Computed values

compound, space group, case, method, average volume per atom [Å³/atom], measured
tetragonal nickel titanium, P4/nmm, "biaxial ε∥ = +2%, (001) plane", PET-OMAD-S (machine-learned potential), 13.4, unstrained TiNi (P21/m): volume 13.70 Å³/atom (diffraction)
orthorhombic lead hafnate, Pbam, -, CHGNet 0.3.0 (machine-learned potential), 14.3, "volume 14.10 Å³/atom (100 K, diffraction)"
trigonal SnMoS₃Se, P3m1, at 6 GPa, rVV10, 19.7, -
orthorhombic LuHfNbAl, Pmm2, -, PET-MAD-S 1.6 (machine-learned potential), 20.7, -
monoclinic TaW, P2/m, +1% uniaxial deformation along [100], GGA-PBEsol, 16.6, -
cubic NaLiSe, F-43m, "biaxial ε∥ = -0.75%, (001) plane", LDA, 20.8, -
monoclinic ordered Hf₀.₅Ti₀.₅N, C2/m, -, GGA-PBE, 10.7, -
Ru2ZrN3, I4/mmm, -, revTPSS, 10.5, -
Hf2SnSiO8, I-4m2, +3% biaxial strain in the (100) plane, GGA-PBEsol, 12.3, -
AgInS2, R3m, -, GGA-PBEsol, 21.4, AgInS2 (R-3m): volume 19.76 Å³/atom (diffraction)
tetragonal Ba₂TiPbO₆, P4/mmm, -, BLYP, 15.7, -
trigonal In₃Ga₂Al₃N₈, P3m1, -1.2% uniaxial deformation along [11-20], SevenNet-0 (machine-learned potential), 12.8, -